Simulation summary

Crystal	Space group	System	Functional	Remark	Result	lab value
Ba2 F1 N1	P-3m1	+3% (0001) biaxial strain	GLLB-SC	doubtful	hole eff. mass (directional harmonic avg.) 3.225 m_0	-
L12 PtFe3	Pm-3m	-	r²SCAN	-	mean atomic volume 13.1 Å^3/atom	volume = 12.97 Å³/atom (diffraction)
InAl2AsSb2	P3m1	on the lattice of GaAl2AsSb2	PET-OMAD-S (machine-learned potential)	-	B0 67 GPa	-
1T-hafnium disulfide	-	-	HSE	doubtful: differences from other cells or methods may come from unequal k-meshes, smearings or other settings	calculated lowest direct bandgap 2.763 eV	-